Q: What does HSE06+BSE give for geikielite (magnesium titanate) (+1% (11-20) biaxial strain)?
A: The binding energy of the lowest Q = 0 exciton is 0.920 eV, the energy of the lowest optically active exciton is 4.356 eV and the refractive index at 589 nm including excitonic effects is 2.225.
In experiments on unstrained MgTiO3 (geikielite (hexagonal), R-3), the refractive index is 2.19 (mean index).

Q: What does GGA-PBEsol give for ordered Mg0.75Zn0.25O (#187) (ε_biax = +1.5% in the (0001) plane, all other strains zero)?
A: The theoretical electronic band gap is 2.22 eV.

Q: What does HSE give for BiMgBaF (#129) (-2% (001) biaxial strain)?
A: The theoretical direct band gap is 1.537 eV.
Experiment gives unstrained BiMgBaF (LaOAgS-type (1111) tetragonal, P4/nmm) a band gap of 0.9 eV (powder, diffuse reflectance).

Task: estimate the HSE result for zinc-blende Si0.5Ge0.5 (uniaxial strain ε = +3.6% along [001]).
Answer: theoretical electronic band gap 0.87 eV
Experimentally, Si0.5Ge0.5 (alloy, amorphous) has an optical gap of 1.45 eV (film, hydrogenated a-Si,Ge:H, about 50 at.% Ge, glow discharge, Tauc plot).

Task: estimate the DFT-LDA result for ZnLiNaO2 (#156).
Answer: theoretical electronic band gap 1.89 eV

Q: What does LDA+U give for BeAgVO4 (I-4)?
A: The theoretical electronic band gap is 2.19 eV.

Q: What does PET-OMat-S (machine-learned potential) give for ZnCaSrAs2 (#36)?
A: The cell volume per atom is 25.7 Å³/atom.

Q: What does GGA-PBEsol give for MgYAu2Zn2 (P-3m1)?
A: The E_f is -0.57 eV per atom.

Task: estimate the DFT-LDA result for HgBa2O2Cl2 (#12).
Answer: polycrystalline shear modulus in the Voigt-Reuss-Hill approximation 18.18 GPa, modulus of elasticity (Hill average) 48.83 GPa, Poisson's ratio (Voigt–Reuss–Hill average) 0.343, aggregate compressional wave velocity V_P 3.554 km s⁻¹ and transverse sound velocity v_t of the polycrystalline aggregate 1.739 km s⁻¹

Task: estimate the rev-vdW-DF2 result for KIBr2 (#194).
Answer: cell volume per atom 47.3 Å³/atom

Q: What does r²SCAN give for Ru3Ni2 (#166)?
A: The cell volume per atom is 12.5 Å³/atom.

Task: estimate the HSE result for Pt3Mg5 (#65) (remark: doubtful: it relaxed to a cell whose proportions differ from the given one's by over 8%).
Answer: theoretical electronic band gap 0.00 eV

Q: What does HSE give for Zr3CdN (#47) (remark: without LO-TO splitting)?
A: The highest phonon wavenumber at q = 0 (without LO–TO splitting) is 583 cm-1.

Q: What does PET-MAD-S 1.6 (machine-learned potential) give for K2FrH3 (#164)?
A: The cell volume per atom is 26.7 Å³/atom.

Q: What does r²SCAN give for epsilon-InAu3 (at a pressure of 6 GPa) (remark: without LO-TO splitting)?
A: The highest phonon wavenumber at q = 0 (without LO–TO splitting) is 169 cm-1.

Task: estimate the HSE result for AlGa3P3As (#25).
Answer: E_f -0.55 eV per atom